Calculated properties

CdZnO2 (space group P3m1), -3% uniaxial strain along [0001], other dimensions held | DFT (PBEsol) (remark: without LO-TO splitting) | top zone-centre optical mode 567 cm^-1
Cs2PbSnCl6 (space group P4/mmm), [110]–[001] shear strain: +0.75% | vdW-DF-cx | electron effective mass 0.24 m_e
Cd4Mg2S3Se3 (space group P3m1) | MACE-MPA-0 (machine-learned potential) | minimum optical phonon frequency ω_min at the Γ point (imaginary modes negative) 24.16 cm^-1
InGaPAs (space group Pmn21), (001) biaxial strain, ε∥ = +2%, ε⊥ = 0 | DFT (PBE) | mean NN distance 2.488 Å | minimum distance from As to its nearest neighbors 2.527 Å | longest As–X distance (X = first-shell neighbor) 2.707 Å
zinc-blende MgS | DFT (PBEsol) | cell volume per atom 23 Å³ per atom; vs expt.: MgS (Fm-3m): volume = 17.61 Å³/atom (diffraction)
CdZnTe2 (space group P3m1) | DFT (PBEsol) | ρ 5.785 g cm⁻³ | mean NN distance 2.693 Å | lattice constant a 4.430 Å | unit-cell edge length c 14.62 Å | average Te-site bond length (4 nearest neighbors) 2.725 Å
SrPbF4 (space group P4/nmm) | r2SCAN+D3(BJ) | ρ 6.454 g cm⁻³ | mean NN distance 2.324 Å | lattice constant a 4.451 Å | unit-cell edge length c 9.632 Å | average Sr-site bond length (4 nearest neighbors) 2.480 Å
SnSiO4 (space group F-43m) | GW (G₀W₀@LDA) | theoretical electronic band gap 6.3 eV
Zn5SSe2Te2 (space group R3m) | Stillinger-Weber (force field) | cell volume per atom 25 Å³ per atom
Ga2AlAs3 (space group Imm2), (001) in-plane biaxial strain of +1% | PBE0@PBE | theoretical electronic band gap 2.2 eV
Sc4In2GaAlN8 (space group Cm), +1.5% uniaxial deformation along [010] | MACE-MPA-0+D3(BJ) (machine-learned potential) | energy relative to the unstrained structure 2.506 meV atom⁻¹ | axial stress under uniaxial loading (tensile positive) 4.808 GPa
MgCdSn2Se4 (space group Cmmm), -0.8% uniaxial deformation along [001] | DFT (PBE) | lattice constant a 8.331 Å | lattice parameter b 11.72 Å | unit-cell edge length c 4.112 Å | ρ 5.707 g cm⁻³ | mean NN distance 2.897 Å | minimum distance from Mg to its nearest neighbors 2.864 Å
CsCl-type ScAl | DFT (PBEsol) | cell volume per atom 19 Å³ per atom
MgSnO2 (space group Amm2) | PBE+D3(BJ) | formation energy per atom -1.8 eV per atom
AlGa7P8 (space group P-6m2) | PBE+D3(BJ) | cell volume per atom 24 Å³ per atom
Ge4S5Se3 (space group Cm) | SevenNet-0 (machine-learned potential) | cell volume per atom 22 Å³ per atom
WNbO4 (space group P-421m) | DFT (PBE) | ρ 8.085 g cm⁻³ | mean NN distance 2.009 Å | lattice constant a 4.957 Å | unit-cell edge length c 5.696 Å | average W-site bond length (6 nearest neighbors) 2.011 Å
Pb4C3Ge (space group P-4m2), (001) in-plane biaxial strain of +1.5% | revPBE+D3(BJ) | cell volume per atom 22 Å³ per atom
SrTi2ZrO6 (space group P4/mmm), at p = 12 GPa | DFT (PBEsol) | relative volume change -5.300 %
NaNbO3 (space group R3m), +1.6% uniaxial deformation along [0001] | DFT (PBEsol) (remark: doubtful) | hole conductivity effective mass (directional harmonic mean) 1.631 m_e
Mg2CdHg3O6 (space group R3), (0001) in-plane biaxial strain of +2% | r2SCAN+rVV10 | theoretical electronic band gap 0.0 eV
Ag3Cu3Sn2 (space group Pmm2) | DFT (PBEsol) | minimum optical phonon frequency ω_min at the Γ point (imaginary modes negative) 62.62 cm^-1
GeSi2 (space group Cm), +1.5% uniaxial deformation along [001] | Tersoff (force field) | cell volume per atom 21 Å³ per atom
SnCdO2, sheet | PBE+SOC | theoretical electronic band gap 1.9 eV
PbSiC2 (space group P-4m2) | r2SCAN meta-GGA | cell volume per atom 14 Å³ per atom
SrGa2As2 (space group P21/c), (001) in-plane biaxial strain of -2% | TASK | electron effective mass 0.35 m_e
Ba3PbNb2O9 (space group P63/mmc), (0001) biaxial strain, ε∥ = +1%, ε⊥ = 0 | DFT (PBEsol) | theoretical electronic band gap 2.7 eV
WSeS (space group P-6m2) | PBE+D3(BJ) | theoretical direct band gap 1.527 eV; vs expt.: WSeS (alloy, P63/mmc): optical gap = 1.77 eV (1 layer, micro-photoluminescence peak)
PbCaCd2O4 (space group P4/mmm) | MACE-MPA-0 (machine-learned potential) | formation energy per atom -1.4 eV per atom
AgBiPCl (space group Pmn21), +1.5% uniaxial strain along [100], other dimensions held | PBE+D3(BJ) | mean NN distance 2.559 Å | minimum distance from Bi to its nearest neighbors 2.726 Å | longest Bi–X distance (X = first-shell neighbor) 3.232 Å
K2SbNbO6 (space group Fm-3m) | DFT (PBEsol) (remark: doubtful) | hole conductivity effective mass (directional harmonic mean) 1.333 m_e
Al2PSb (space group R3m), at 2 GPa | DFT (PBEsol) | lattice constant a 4.065 Å | unit-cell edge length c 20.07 Å | ρ 3.586 g cm⁻³ | mean NN distance 2.428 Å | average Al-site bond length (4 nearest neighbors) 2.501 Å